{"compound": "MnFeB3", "space_group": "Cmcm", "system": "(131) surface", "method": "r2SCAN meta-GGA", "workfunction [eV]": 4.88}
{"compound": "RhLaSb", "space_group": "Pnma", "method": "r2SCAN meta-GGA", "magnetic moment [μ_B/atom]": 0.00}
{"compound": "rutile CrO2", "method": "r2SCAN meta-GGA", "elastic shear modulus [GPa]": 125, "Young's modulus E [GPa]": 321}
{"compound": "V2CaO6", "space_group": "C2/m", "method": "HSE06 hybrid DFT", "calculated minimum direct band gap [eV]": 4.53}
{"compound": "Ti4SiN3", "space_group": "P63/mmc", "method": "PBEsol+DMFT at 600 K, paramagnetic", "mass enhancement m*/m from DFT+DMFT": 1.17, "DMFT-calculated electronic heat capacity coefficient per f.u. [mJ/(mol K²)]": 10.4, "instantaneous local moment (DFT+DMFT) [μ_B]": 1.544, "long-time μ_loc (DMFT) [μ_B]": 0.10, "Eg (DMFT, paramagnetic) [eV]": 0.0}
{"compound": "FeW2B2", "space_group": "P4/mbm", "method": "DFT (PBEsol)", "magnetization μ_0M (PBEsol) [T]": 0.00}
{"compound": "ZrIrSi", "space_group": "Pnma", "method": "anisotropic Eliashberg theory in PBEsol", "superconducting critical temperature Tc (anisotropic Migdal–Eliashberg) [K]": 2.7, "measured": "superconducting temperature = 2.04 K (C37 (Co2Si type))"}
{"compound": "LiCN", "space_group": "Pnma", "method": "r2SCAN meta-GGA", "magnetic moment [μ_B/atom]": 0.00}
{"compound": "CoP", "space_group": "Pnma", "method": "r2SCAN meta-GGA", "mean atomic volume [Å^3/atom]": 11.3, "measured": "volume = 11.66 Å³/atom (diffraction)"}
{"compound": "(103)-oriented Ga2CaGeN4 surface", "space_group": "I-42m", "method": "r2SCAN meta-GGA", "surface energy σ [J/m²]": 1.67}
{"compound": "LiCoCrO4", "space_group": "Imma", "method": "r2SCAN+U", "magnetic moment [μ_B/atom]": 0.00}
{"compound": "ZrCl4", "space_group": "P2/c", "method": "optB86b-vdW", "E_form [eV per atom]": -2.02, "measured": "formation enthalpy = -230 kcal/mol (298 K)"}
{"compound": "h-Al2Ti", "method": "r2SCAN meta-GGA", "mean atomic volume [Å^3/atom]": 15.7, "measured": "volume = 16.09 Å³/atom (diffraction)"}
{"compound": "Zr7Ni3", "space_group": "P63mc", "method": "r2SCAN meta-GGA", "first-step H2 uptake by mass [%]": 0.49}
{"compound": "Bi2ZnTi4", "space_group": "I4/mcm", "method": "r2SCAN+rVV10", "E_form [eV per atom]": -0.28}
{"compound": "Cr2Zr", "space_group": "Cmcm", "method": "r2SCAN meta-GGA", "magnetic moment [μ_B/atom]": 0.03}
{"compound": "HfPS", "space_group": "C2/m", "method": "HSE06 hybrid DFT", "density [g cm⁻³]": 7.72, "signed distance to the hull of all other phases (positive above) [meV atom⁻¹]": 118}
{"compound": "K2NiF4-type FeSr2O4", "method": "r2SCAN meta-GGA", "compression modulus [GPa]": 125}
{"compound": "CoK3I5", "space_group": "Pnma", "method": "r2SCAN+U+rVV10", "largest atomic magnetic moment [μ_B]": 2.56, "volume magnetization μ0M [T]": 0.00, "energy change from FM to the most stable non-FM ordering [meV per magnetic atom]": -3}
{"compound": "kagome Sn2Fe3", "method": "r2SCAN meta-GGA", "density [g cm⁻³]": 8.19, "signed distance to the hull of all other phases (positive above) [meV atom⁻¹]": 70, "cohesive energy [eV per atom]": 4.03, "density of states at the Fermi level [per eV per atom]": 0.53}
{"compound": "Ga2Ti6C", "space_group": "P-3m1", "method": "r2SCAN meta-GGA", "magnetic moment [μ_B/atom]": 0.00}
{"compound": "(110)-oriented L21 FeCo2Si surface", "method": "r2SCAN meta-GGA", "workfunction [eV]": 4.87}
{"compound": "monoclinic Ti2Nd2O7", "space_group": "P21", "method": "r2SCAN+U", "mean atomic volume [Å^3/atom]": 12.4, "measured": "volume = 12.26 Å³/atom (293 K, diffraction)"}
{"compound": "(C4H6O4)(CH4ON2)", "space_group": "C2/c", "method": "r2SCAN+rVV10", "E_form [eV per atom]": -0.68}